DFT results

| Crystal | Space group | Case | measured | Method | Remark | Result |
|---|---|---|---|---|---|---|
| Be2Hf | P6/mmm | (11-20) surface, 11.3 Å film | - | DFT-HSE06 | - | calculated band gap 0.00 eV |
| TiPt12Sn3 | P4/mmm | In substituting for Sn (site 1 of 2), 1 in 6 | - | r2SCAN+SOC | doubtful: it includes the strain energy of another functional's geometry | substitution energy -0.47 eV |
| Co1 Rh1 Se4 Ti1 (010) surface | Cm | 3.5 Å thick film | - | DFT-PBEsol | doubtful: the gap is so narrow that the bands may be crossed or inverted | calculated smallest direct gap 0.100 eV |
| Cu1 K1 O2 (100) surface | Cmcm | 11.2 Å thick film | - | GAM | doubtful: the gap is so narrow that the bands may be crossed or inverted | calculated smallest direct gap 0.553 eV |
| Br3 Cs1 | R-3m | $\mathrm{S_{Br}}$ center (2-fold site), on 1 of 24 sublattice sites | - | DFT-HSE06 | - | net spin moment of the cell 1 μB; largest spin moment on one atom 0.479 μB |
| Au1 In8 (100) surface | I4/mmm | 19.6 Å thick film | - | DFT-HSE06 | - | density of states within about 0.2 eV of the Fermi level 0.337 states/eV per atom |
| O1 Sn1 | P2$_{1}$2$_{1}$2$_{1}$ | - | O1 Sn1 (tetragonal, P4/nmm): formation enthalpy -286 kJ/mol | r2SCAN+D3(BJ)-ATM | - | formation energy -1.32 eV/atom |
| Cr1 Ir2 Zn1 (110) surface | P4/mmm | 5.8 Å thick film | - | vdW-DF-cx | doubtful: it includes the strain energy of another functional's geometry | surface energy 3.31 J/m2 |
| Al1 Pd3 Sc2 | P-3m1 | $\mathrm{In_{Al}}$ center, on 1 of 8 sublattice sites | - | DFT-r2SCAN | - | substitution energy 0.27 eV |
| Al1 Cu1 Pt2 | I4/mmm | $\mathrm{Sn_{Al}}$ center, on 1 of 8 sublattice sites | - | DFT-PBEsol | doubtful | substitution energy 1.55 eV |
| Hf2TaNbGe2 | Immm | (100) surface, 3.8 Å film | - | r2SCAN+SOC | doubtful: it includes the strain energy of another functional's geometry | surface energy 2.38 J/m2 |
| ordered Hf$_{0.6}$Zr$_{0.4}$S$_{1.2}$Te$_{0.8}$ | Cm | - | - | rVV10 | - | lattice constant a 23.20 Å; lattice constant b 3.768 Å; lattice constant c 9.421 Å; density 5.896 g/cm³; mean distance to the nearest neighbour 2.644 Å; β of the conventional cell 103.6 ° |
| O4 Ta1 Y1 | Pmn2$_{1}$ | - | O4 Ta1 Y1 (P2/c): volume 12.21 Å³/atom (diffraction) | DFT-PBEsol | - | volume 12.5 Å³/atom |
| Li4 O5 Se1 | C2/c | substitutional vanadium on the Se site, on 1 of 4 sublattice sites | - | PBEsol+U | doubtful: the result may owe much to the strain of another method's geometry | calculated widest gap near the Fermi level 2.598 eV; calculated gap between filled and empty levels 0.161 eV |
| Ba1 Ir1 O3 | C2/c | $\mathrm{Sc_{Ba}}$ center (10-fold site), on 1 of 6 sublattice sites | - | TM | doubtful: it includes the strain energy of another functional's geometry | substitution energy -0.02 eV |
| Li2AuSn2 | I41/amd | (001) surface, 9.8 Å film | - | r2SCAN+SOC | doubtful | density of states within about 0.2 eV of the Fermi level 0.463 states/eV per atom |
| Mo1 V2 | - | thin film exposing the (110) face, t ≈ 11 Å, outermost V atoms replaced with Si | - | DFT-r2SCAN | - | calculated band gap 0.00 eV |
| S2 Se4 Sn2 Ta1 | P3m1 | $\mathrm{N_{S}}$ center (next to 3 Ta), on 1 of 8 sublattice sites | - | rVV10 | - | density of states within about 0.4 eV of the Fermi level 0.313 states/eV per atom |
| In5 La1 Mn1 | P4/mmm | $\mathrm{V_{In}}$ (q = 0) center (11-fold site), 28-atom simulation cell | - | DFT-r2SCAN | - | density of states within about 0.4 eV of the Fermi level 0.490 states/eV per atom; spin polarisation near the Fermi level -13.60 %; net spin moment of the cell 14.1 μB; largest spin moment on one atom 4.015 μB |
| Co1 Ir2 Mn1 (100) surface | I-4m2 | 5.5 Å thick film | - | MACE-MPA-0 (machine-learned potential) | - | surface energy 2.51 J/m2 |
| ordered InTe$_{0.4}$Se$_{0.2}$S$_{0.4}$ | C2/m | $\mathrm{Se_{Te}}$ (q = 0) center, 30-atom simulation cell | - | DFT-r2SCAN | - | density of states within about 0.4 eV of the Fermi level 0.357 states/eV per atom |
| Nb4W5 | I4/mmm | - | - | r2SCAN+D3(BJ)-ATM | - | density of states within about 0.2 eV of the Fermi level 0.565 states/eV per atom |
| YNi4In | F-43m | neutral In vacancy, 24-atom cell | - | optB86b-vdW | - | density of states within about 0.4 eV of the Fermi level 0.840 states/eV per atom |
| Al5 Ni4 Ru1 (110) surface | P4/mmm | 8.3 Å thick film | - | DFT-PBEsol | - | surface energy 1.92 J/m2 |